Calculated properties

Q: What does r2SCAN meta-GGA give for a (10-13)-oriented surface of hexagonal yttrium indium nitride Y₄InN₃ [P6₃/mmc] (remark: perhaps lowered by a distortion)?
A: The surface energy σ is 1.5 J/m².

Q: What does r2SCAN+D4 give for W3B2C [Cmcm]?
A: The rigidity modulus is 119 GPa and the elastic modulus is 319 GPa.

Q: What does HSE06 hybrid DFT give for SiS2 [I-42d]?
A: The average volume per atom is 45 Å³ per atom.
Experimentally, SiS2 (Ibam) has a volume of 24.96 Å³/atom (diffraction).

Q: What does r2SCAN meta-GGA give for NiZnGe [F-43m]?
A: The E_form is -0.2 eV per atom.

Q: What does r2SCAN meta-GGA give for MgNi3O7 [R-3]?
A: The E_form is -1.3 eV per atom.

Task: estimate the DD-r2SCANH result for monoclinic Be₉Si₃N₁₀ [Pm].
Answer: excess of the smallest direct bandgap over the fundamental bandgap at the DD-r2SCANH level 0.10 eV

Task: estimate the DFT (PBEsol) result for hexagonal Zr₂BP [P6₃/mmc].
Answer: calculated density 5.71 g/cm3, energy relative to competing phases 252 meV atom⁻¹ and N(E_F) 0.25 per eV per atom

Task: estimate the r2SCAN+D4 result for hexagonal tungsten oxide WO₂ [P6₃/mmc].
Answer: rigidity modulus 64 GPa and elastic modulus 161 GPa

Task: estimate the Boltzmann transport at a constant relaxation time (r2SCAN's bands fitted to HSE06's, with spin-orbit coupling) result for realgar (As₄S₄) [P2₁/c] (temperature: 600, bands: hse06, doping: 21).
Answer: thermopower at 600 K for hole doping of 10²¹ cm⁻³ within the constant scattering time approximation 65 μV/K, hole conductivity effective mass at p = 10²¹ cm⁻³ and 600 K 2.51 m0, Fermi surface complexity factor at a hole concentration of 10²¹ cm⁻³ and 600 K 0.3, maximum p-type power factor at 600 K (τ = 10 fs) 10.5 μW/(cm K²), doping-optimized p-type power factor along the most favorable axis at 600 K for a 10 fs scattering time 12.5 μW/(cm K²) and thermoelectric power factor (PF) anisotropy ratio, best/worst axis, with hole doping optimised for the best axis (T = 600 K) 1.6

Q: What does r2SCAN meta-GGA give for the (10-14) surface of NdScTe2 [R-3m]?
A: The surface energy σ is 0.3 J/m².

Task: estimate the DFT (PBEsol) result for rhombohedral RuCu₂Al₄ intermetallic [R-3m].
Answer: K_0 132 GPa

Q: What does HSE06 hybrid DFT give for Cu2Ti3Nb2O12 [P-1] (no spin)?
A: The average volume per atom is 12 Å³ per atom.

Task: estimate the r2SCAN+rVV10 result for In4Te2S [P2/m].
Answer: magnetic moment 0.0 μB/atom

Q: What does r2SCAN+U give for monoclinic calcium molybdenum oxide Ca₃Mo₂O₇ [Cc]?
A: The largest local moment is 1.05 μB, the μ_0M is 0.00 T and the min(E_non-FM) − E_FM is -39 meV per magnetic atom.

Task: estimate the r2SCAN, harmonic result for tetragonal Ta₂Ru₄ZnSn intermetallic [P4/mmm] (element: Sn).
Answer: lowest Γ-point optical phonon frequency (r2SCAN, negative if imaginary) 119 cm^-1, r2SCAN wavenumber of the highest optical mode at Γ excluding the non-analytical term 240 cm^-1, lowest phonon frequency at cell-doubling wave vectors from r2SCAN (negative values denote imaginary modes) 82 cm^-1, frequency of the most unstable phonon mode from r2SCAN (negative, or 0 if all modes are stable) 0 cm^-1, maximum phonon frequency (r2SCAN) 270 cm^-1 and r2SCAN phonon frequency averaged over all modes 175 cm^-1

Task: estimate the r2SCAN meta-GGA result for monoclinic niobium vanadium carbide Nb₂V₂C₃ [C2/m].
Answer: calculated density 6.73 g/cm3, energy relative to competing phases 3 meV atom⁻¹, cohesive energy E_c 7.08 eV per atom and N(E_F) 0.50 per eV per atom